First-principles data

Crystal  Space group  Functional  Volume [Å3/atom]  experimental value
wurtzite ZnO  -  HSE06  11.9  volume 11.90 Å³/atom (293 K, diffraction)
hexagonal PrMgGa  P-62m  PBEsol  23.9  volume 24.39 Å³/atom (diffraction)
tetragonal LaRh2P2  P4/nmm  r²SCAN  16.9  -
hexagonal Y3Pt2In3  P-62m  r2SCAN+rVV10  23.0  -